Computed values

PBE+U gives chalcopyrite AgFeSe2 (space group I-42d, #122) a length of lattice vector a of 6.040 Å and a c lattice constant of 11.092 Å.

In the lab, MgO5Ti2 (Cmcm) shows a = 3.739, b = 9.719, c = 10.016 Å (powder XRD, on the paper's own axes). vdW-DF2 gives karrooite (MgO5Ti2) (space group Cmcm, #63) a length of lattice vector a of 3.781 Å, a b-axis lattice constant of 9.934 Å and a c lattice constant of 10.267 Å.